Calculated properties

PbSnI4 (space group P21/m) was studied in r2SCAN meta-GGA, where its mean electron effective mass equals 0.34 m_e. Within r2SCAN meta-GGA, KNaO3Ti (space group C2/c, No. 15) is found to have a calculated band gap of 4.15 eV. Within HSE06 hybrid DFT, K2PdCl4 (space group P4/mmm) is found to have a calculated least direct gap of 3.12 eV. In experiments on it, the optical gap is 1.83 eV (single crystal, 8 K, optical absorption). Al9BaCo2 (space group P6/mmm, No. 191) was studied in r2SCAN meta-GGA, where its net magnetic moment equals 0.00 μB/atom.